DFT results

When orthorhombic TlNbO₃ (thallium niobium oxide) [Pbcm] is calculated with PBEsol, the formation enthalpy is -2.02 eV per atom.
When trigonal SnSi₇ (tin silicide) [P3m1] is calculated with r²SCAN, the lattice parameter along the a axis is 3.923 Å, the length of lattice vector c is 13.04 Å, the theoretical density is 3.014 g/cm^3, the mean distance to the closest neighbouring atom is 2.386 Å, the d_min(Si–first shell) is 2.350 Å and the d_max from Si to its first coordination shell is 2.596 Å.
We ran PBE on cubic intermetallic TaMo [Pm3̄m] ((111)-plane biaxial strain: +0.5%) (remark: without LO-TO splitting) and found that its highest-frequency Γ mode without LO–TO splitting is 221 cm-1.
We ran PBE on monoclinic In₄Ga₃AlN₈ (indium gallium aluminum nitride) [Pm] (+2% (001) biaxial strain, out-of-plane dimension fixed) and found that its mean distance to the closest neighbouring atom is 2.043 Å, its d_min(Al–first shell) is 1.910 Å and its d_max from Al to its first coordination shell is 2.005 Å.
When cubic intermetallic Mo₃Ni [Pm3̄m] is calculated with r²SCAN, the formation enthalpy is 0.15 eV per atom.
When orthorhombic NiP₂ (nickel phosphide) [Pnnm] is calculated with AM05, the N(E) within ~0.2 eV of E_F is 0.259 states/eV per atom.
When BiTeCl [P63mc] (+0.75% uniaxial strain along [0001]) is calculated with MACE-MPA-0+D3(BJ) (machine-learned potential) (remark: without LO-TO splitting), the highest-frequency Γ mode without LO–TO splitting is 213 cm-1.
When monoclinic In₃Li₅O₄ (indium lithium oxide) [C2/m] is calculated with PBE, the theoretical density is 4.023 g/cm^3, the mean distance to the closest neighbouring atom is 1.985 Å, the lattice parameter along the a axis is 10.32 Å, the lattice parameter b is 6.451 Å, the length of lattice vector c is 6.193 Å and the ∠(a, c) of the conventional cell is 117.4 °.
When tetragonal Ba₃CdP₂O [P4/mmm] is calculated with PBE, the calculated band-gap energy is 0.58 eV.
When hexagonal V₂N (uniaxially strained by -1% along [112̄0]) is calculated with PBEsol, the lattice parameter along the a axis is 4.863 Å, the length of lattice vector c is 4.524 Å, the theoretical density is 6.271 g/cm^3, the mean distance to the closest neighbouring atom is 1.970 Å, the d_min(N–first shell) is 1.967 Å and the d_max from N to its first coordination shell is 1.979 Å. As measured, unstrained V2N (P-31m) has a density of 5.99 g/cm³. As measured, unstrained V2N (β, hexagonal ε-Fe2N type, P-31m) has a = 4.91, c = 4.541 Å (at nitrogen-rich phase boundary).
When tetragonal Zn₄P₂S [P4/mmm] is calculated with PBE (remark: doubtful), the N(E) within ~0.2 eV of E_F is 0.293 states/eV per atom.
We ran SevenNet-0 (machine-learned potential) on CdCoF4 [Cmmm] (+1.5% shear strain between [001] and [100]) and found that its energy difference ΔE with respect to the unstrained lattice is 0.294 meV/atom and its shear stress is 0.445 GPa.
We ran TPSS on rhombohedral InAl₃O₆ (indium aluminum oxide) [R3] and found that its calculated band-gap energy is 3.80 eV.
We ran LDA on rhombohedral Ga₅AlN₆ (gallium aluminum nitride) [R3] ((0001)-plane biaxial strain: -1.6%) and found that its effective mass of electrons is 0.21 m_e.
We ran PW91 on tetragonal intermetallic NbBi [I4₁md] ((001)-plane biaxial strain: -1.6%) and found that its V/N is 23.1 A^3/atom.
When orthorhombic intermetallic Mn₂Fe₂PtNi₃ [Amm2] is calculated with PBEsol, the d_max from Mn to its first coordination shell is 2.655 Å.
When hexagonal InS (indium sulfide) [P6₃/mmc] is calculated with SevenNet-0+D3(BJ) (machine-learned potential) (remark: without LO-TO splitting), the highest-frequency Γ mode without LO–TO splitting is 307 cm-1. In the lab, InS (Pnnm) shows a highest zone-centre phonon of 317.6 cm⁻¹ (single crystal, 300 K, Raman scattering).
We ran HSE06@PBE on Sr2HfSnO6 [P4/mmm] (at 4.5 GPa) and found that its calculated band-gap energy is 4.38 eV.
We ran PBE+D3(BJ) on orthorhombic W₃MoSe₈ (tungsten molybdenum selenide) [Imm2] ((001)-plane biaxial strain: +1%) and found that its V/N is 20.2 A^3/atom.
When CsLaNb2O7 [P4/mmm] is calculated with PBEsol, the lattice parameter along the a axis is 3.879 Å, the length of lattice vector c is 11.25 Å, the theoretical density is 5.590 g/cm^3, the mean distance to the closest neighbouring atom is 2.099 Å, the d_min(La–first shell) is 2.667 Å and the d_max from La to its first coordination shell is 2.743 Å. Measurements on CsLaNb2O7 (P4/mmm) find a = 3.908, c = 11.16 Å (296 K, diffraction).
When tetragonal Ba₂LaNbO₆ (barium lanthanum niobium oxide) [P4/mmm] (at 7.5 GPa) is calculated with PBEsol, the V/N is 15.4 A^3/atom. In the lab, Ba2LaNbO6 (C2/m) at ambient pressure shows a volume of 15.61 Å³/atom (300 K, diffraction).
We ran PET-MAD-S 1.6 (machine-learned potential) on triclinic Ge₅CSi₁₀ [P1] and found that its lowest zone-centre optic mode frequency (negative when imaginary) is 88.15 cm-1.
We ran LDA on monoclinic Ga₃AlN₂P₂ [Cm] (uniaxially strained by -0.8% along [010]) and found that its N(E) within ~0.2 eV of E_F is 0.038 states/eV per atom, its energy difference ΔE with respect to the unstrained lattice is 0.615 meV/atom and its axial stress under uniaxial loading (tensile positive) is -1.457 GPa.
When trigonal GaAlN₂ (gallium aluminum nitride) [P3m1] ((0001)-plane biaxial strain: +2%) is calculated with PET-OMat-S (machine-learned potential), the energy difference ΔE with respect to the unstrained lattice is 11.55 meV/atom and the mean in-plane stress σ_∥ (positive = tensile) is 7.936 GPa.
We ran MACE-MPA-0 (machine-learned potential) on ZnIn2SnO6 [P-6m2] and found that its formation enthalpy is -1.56 eV per atom.
We ran SevenNet-l3i5 (machine-learned potential) on trigonal GaBNP [P3m1] (remark: doubtful: it includes the strain energy of another functional's geometry) and found that its formation enthalpy is 0.22 eV per atom.
When cubic intermetallic Fe₃Sn [Fm3̄m] is calculated with r²SCAN, the magnetic moment is 1.90 Bohr magnetons per atom. Measurements on Fe3Sn (P63/mmc) find a saturation moment per atom of 1.7 μB (single crystal, 2 K, SQUID magnetometry).
We ran RPBE on hexagonal intermetallic AgIn [P6̄m2] (uniaxially strained by +0.75% along [112̄0]) and found that its lowest zone-centre optic mode frequency (negative when imaginary) is 59.76 cm-1.
When PtNiGeSi [P21/m] (+1% uniaxial strain along [100]) is calculated with MACE-MPA-0 (machine-learned potential), the V/N is 14.6 A^3/atom.
We ran revPBE on Cu3Au-type Ni₃Pt and found that its magnetic moment is 0.64 Bohr magnetons per atom. Experimentally, it has a saturation moment per atom of 0.38 μB (Cu3Au type (L1_2), ordered, annealed, ordered; extrapolated to 0 K).
We ran rSCAN on K2SeBr6 [Fm-3m] and found that its effective mass of electrons is 0.36 m_e.
When monoclinic Ti₂PtPdSi₄ (titanium platinum palladium silicide) [Pm] (uniaxially strained by -2% along [010]) is calculated with PBE, the N(E) within ~0.2 eV of E_F is 0.436 states/eV per atom, the energy difference ΔE with respect to the unstrained lattice is 1.178 meV/atom and the axial stress under uniaxial loading (tensile positive) is -1.186 GPa.